crystal  space group  theory  volume [Å³ per atom]  experimental value
2H-TaTe2  -  r²SCAN+rVV10  27.6  TaTe2 (C2/m): volume 26.32 Å³/atom (diffraction)
PtTcF6  C2/m  r2SCAN  14.8  -
B3Bi2O10P  No. 1  r2SCAN  12.4  -
LuScPd  Pnma  r2SCAN  21.9  -